Simulation summary

## ordered ScP0.8As0.2 [Immm, #71]
HSE06 results
E_form: -1.69 eV per atom

## LaPtZn [P63/mmc, #194]
PBEsol results
remark: without LO-TO splitting
maximum zone-center phonon frequency (no LO-TO splitting): 197 cm-1

## TaPd5 [P2/m, #10]
r2SCAN+SOC results
mean atomic volume: 15.2 A^3/atom

## Cs2H2FCl3 [Fmm2, #42]
HSE06 results
computed direct gap Eg,dir: 6.148 eV

## TaNb2Pd6Al3 [Cmmm, #65]
PBEsol results
mean atomic volume: 14.8 A^3/atom

## bismuthinite (bismuth sulfide), +0.75% biaxial strain in the (100) plane
r2SCAN+D3(BJ) results
strain energy: 0.776 meV atom⁻¹
mean biaxial stress (tension positive): 0.657 GPa

## ReRh2 [Cmcm], -1% biaxial strain in the (010) plane
SevenNet-0 (machine-learned potential) results
remark: without LO-TO splitting
maximum zone-center phonon frequency (no LO-TO splitting): 188 cm-1

## BC8 silicon, -1.2% uniaxial strain along [111]
PBEsol results
remark: metallic, and in good metals electrons carry most of the heat; the lattice part leaves out scattering by electrons, so may be too high
lowest ω_opt(Γ) (< 0 if imaginary): 146.9 cm-1
Tr(κL)/3 at 300 K: 12.08 W/(m K)
phonon thermal conductivity κph in the plane normal to c at 300 K: 12.50 W/(m K)
c-axis phonon thermal conductivity κph at T = 300 K: 11.25 W/(m K)
orientation-averaged phonon thermal conductivity at 300 K for isotopically pure material: 12.24 W/(m K)
expt.: unstrained Si (Ia-3): thermal conductivity = 20 W/(m K) (polycrystal, 300 K, measured total)

## Sc2CoRu2Ir [C2/m, #12]
HSE06 results
E_form: -0.58 eV per atom

## Cu3Au-type MnZn3
HSE06 results
remark: not the ground state
computed band gap: 0.00 eV

## In5Al2P4As3 [R3m, #160], +2.4% biaxial strain in the (0001) plane, other dimensions held
WC results
computed direct gap Eg,dir: 0.321 eV

## TiTa2Mo [P4/mmm, #123]
HSE06 results
remark: doubtful: it includes the strain energy of another functional's geometry
E_form: -0.05 eV per atom